| compound | case | experimental value | theory | average volume per atom [Å3/atom] |
|---|---|---|---|---|
| α-UH2O4 | +2% isotropic strain within the (100) plane | unstrained UH2O4 (Pbca): volume 12.59 Å³/atom (diffraction) | r2SCAN meta-GGA | 11.1 |